Computed values

Q: What does r²SCAN+rVV10 give for Al2(CN2)3 in R-3c, no. 167?
A: The formation energy is -0.57 eV/atom.

Task: estimate the HSE result for lithium aluminum hexahydride (Li3AlH6) in R-3, no. 148 (temperature: 300).
Answer: lattice thermal conductivity along c at 300 K by the Boltzmann equation in HSE06 6.20 W/(m K)

Task: estimate the HSE result for ordered CuGa0.5Al0.5Se2 in I-4, no. 82.
Answer: computed least direct gap 1.79 eV, density 5.08 g/cm³ and energy above competing phases 1 meV/atom

Q: What does r²SCAN+D4 give for β-arsenic telluride in R-3m, no. 166?
A: The bulk modulus is 31 GPa.
Experiment gives it a bulk modulus of 37 GPa (295 K, synchrotron powder XRD in a diamond anvil cell).